Compound & Symmetry & Case & Method & Remark & Result & measured \\
\hline
Zn2SSe & #36 & - & PET-OMat-S (machine-learned potential) & - & relative energy vs. Pm ordering 2.257 meV/atom & - \\
Cu3Ag & #25 & - & r2SCAN & - & volume 13 Å³/atom & - \\
MgSnZnSe3 & #156 & with the lattice vectors of CdSnZnSe3 & rMS-RPBEl & - & average DOS within approximately ±0.2 eV of the Fermi level 0.029 states/eV per atom & - \\
Ti5VRhNi & #25 & - & PET-OMat-S (machine-learned potential) & without LO-TO splitting & highest phonon wavenumber at q = 0 (without LO–TO splitting) 319 cm-1 & - \\
hexagonal MoTe2 & - & [1-100], [0001] shear strain component = +2.25% & r²SCAN+rVV10 & - & calculated smallest valence-to-conduction band gap at the same k-point 1.084 eV & unstrained MoTe2 (P63/mmc): smallest direct gap = 1.06 eV (spectroscopic ellipsometry) \\
Y2Cu2S & #187 & - & LDA & - & average DOS within approximately ±0.2 eV of the Fermi level 0.594 states/eV per atom & - \\
Ba2Bi2O7 & #12 & - & GW (G₀W₀@r²SCAN) & - & calculated smallest valence-to-conduction band gap at the same k-point 3.162 eV & - \\
SrLaGa8 & C2/m & +1% biaxial strain in the (001) plane & r2SCAN & - & volume 21 Å³/atom & - \\
Ba2Ca2As2O & #139 & - & r²SCAN+rVV10 & - & directional harmonic mean hole mass ⟨1/m_h*⟩⁻¹ 0.294 m_0 & - \\
C14H12N2S4 & P-1 & - & rVV10 & - & calculated smallest valence-to-conduction band gap at the same k-point 0.695 eV & - \\
Cu2CdSnSeTe3 & #1 & - & r2SCAN & - & relative energy vs. Cm ordering 2.185 meV/atom & - \\
Cd4ZnS5 & #119 & - & PET-MAD-S 1.6 (machine-learned potential) & - & bulk elastic modulus 63 GPa & - \\